Simulation summary

Task: estimate the r2SCAN result for Ag1 In1 Mg1 S1 Se2 (space group No. 1) (P1 ordered phase, 56% dissimilar pairs) (remark: doubtful).
Answer: harmonic average of the effective mass of holes over crystal directions 0.968 m0

Q: What does PBEsol+DMFT give for Au5 Mn1 (space group No. 65)?
A: The largest paramagnetic-state d-shell local moment at long times is 3.897 μ_B and the max. d-shell μ_inst is 3.975 μ_B.

Q: What does r2SCAN+D3(BJ) give for Re1 S3 Se3 V2 (space group No. 8)?
A: The largest on-site spin moment is 0.713 μ_B, the density of states within about 0.2 eV of the Fermi energy is 0.112 states/eV per atom and the spin polarization P close to the Fermi level is -75.47 %.

Task: estimate the PBEsol+D3(BJ) result for C3H6N6O5 (space group No. 14) (3 GPa) (remark: doubtful).
Answer: me* 6.06 m0

Q: What does SevenNet-0 (machine-learned potential) give for Hg4 Se2 Te3 Zn1 (space group No. 160) (+4.5% shear, axes [0001] and [1-100])?
A: The E_strain is 1.702 meV/atom and the shear stress is 0.365 GPa.

Task: estimate the PBEsol+D3 result for O2BrF (space group Cc).
Answer: average volume per atom 15 Å3/atom

Q: What does MACE-MPA-0 (machine-learned potential) give for Co1 Pd2 Pt1 Te6 (space group No. 148)?
A: The average volume per atom is 24 Å3/atom.

Q: What does AM05 give for Ag1 C1 Ni2 Ru1 (space group No. 123)?
A: The average volume per atom is 12 Å3/atom.

Task: estimate the HSE06 result for Au7 Co1 (space group No. 225) (remark: not the ground state).
Answer: density of states within about 0.2 eV of the Fermi energy 0.270 states/eV per atom, spin polarization P close to the Fermi level 0.03 % and largest on-site spin moment 2.112 μ_B

Task: estimate the PBEsol result for Mn1 S4 Ti1 V1 (space group No. 8).
Answer: density of states within about 0.2 eV of the Fermi energy 0.523 states/eV per atom, spin polarization P close to the Fermi level -8.20 % and largest on-site spin moment 1.310 μ_B

Task: estimate the SevenNet-0 (machine-learned potential) result for Mo8 Nb1 W2 (space group No. 12) (biaxial ε∥ = -2.4%, (010) plane).
Answer: E_strain 12.32 meV/atom and average of the two in-plane principal stresses (tension taken as positive) -4.949 GPa

Q: What does HSE06 give for Ga4 In1 N5 (space group No. 8)?
A: The computed lowest direct bandgap is 2.214 eV.
In the lab, Ga4 In1 N5 (alloy, P63mc) shows a band gap of 2.58 eV (film, 51 nm, band-edge photoluminescence peak).

Task: estimate the MACE-MPA-0 (machine-learned potential) result for Co5 Nb1 Ru1 W1 (space group No. 25).
Answer: bulk modulus K 252 GPa

Task: estimate the GW (G₀W₀@r2SCAN) result for chalcopyrite MgSiAs2 (space group I-42d).
Answer: onset of the high-absorption region (α ≥ 10/μm) 2.954 eV, reflectance R at λ = 589 nm 28.20 %, refractive index at a wavelength of 589 nm 3.265, imaginary part of the refractive index at 589 nm 0.001, refractive index at a wavelength of 193 nm 1.777 and imaginary part of the refractive index at 193 nm 2.441

Task: estimate the vdW-DF2 result for AlB2-type CrB2 (biaxial ε∥ = +1%, (0001) plane).
Answer: net spin moment 0.4 μB per atom

Q: What does HSE06 give for Ag3 Al1 S4 (space group No. 7)?
A: The density of states within about 0.4 eV of the Fermi energy is 0.434 states/eV per atom.

Q: What does r2SCAN+D3(BJ) give for C4H3N3 (space group No. 7) (6 GPa)?
A: The lowest zone-centre optic mode frequency (negative when imaginary) is 86.78 cm^-1.

Q: What does PBEsol give for Al1 O3 Sc1 (space group No. 194)?
A: The formation energy from the elements is -3.0 eV/atom.

Task: estimate the r2SCAN result for In4AlN3As2 (space group Cm) (+2% uniaxial strain along [010], other dimensions held).
Answer: density of states within about 0.2 eV of the Fermi energy 0.057 states/eV per atom, E_strain 3.736 meV/atom and tension-positive uniaxial stress 3.215 GPa

Task: estimate the RS-DDH result for Ga2B2P3Sb (space group R3m).
Answer: computed lowest direct bandgap 1.143 eV

Q: What does r2SCAN give for V3GaN (space group Cmcm)?
A: The formation energy from the elements is -0.8 eV/atom.

Q: What does r2SCAN give for Br1 Ca2 H3 (space group No. 164) (uniaxially strained by -0.8% along [0001])?
A: The E_strain is 0.305 meV/atom and the tension-positive uniaxial stress is -0.676 GPa.

Q: What does r2SCAN give for In2 Pd3 Sn3 (space group No. 166) (10 GPa)?
A: The a-axis lattice constant is 6.339 angstrom, the lattice parameter c is 12.86 angstrom, the ρ_calc is 10.07 g/cm3, the mean nearest-neighbour distance is 2.818 angstrom, the minimum distance from In to its nearest neighbors is 2.818 angstrom and the longest In–X distance (X = first-shell neighbor) is 2.818 angstrom.

Q: What does HSE12 give for As1 B1 Mn1 O1 (space group No. 26)?
A: The net spin moment is 0.1 μB per atom.